Formula, Symmetry, Case, Method, Result, measured
sphalerite ZnTe, -, +1.5% (001) biaxial strain, bond-order (force field), strain energy Es 2.405 meV per atom; direction-averaged in-plane stress σip (positive for tension) 0.904 GPa, -
Hf1 O4 Si1, F-43m, -, PET-MAD-S 1.6 (machine-learned potential), volume 23 A^3/atom, Hf1 O4 Si1 (I41/amd): volume 10.73 Å³/atom (diffraction)